DFT results

compound; space group; method; mean atomic volume [Å³ per atom]; observed
Ag; Fm-3m; rVV10; 18; volume = 17.05 Å³/atom (293 K, diffraction)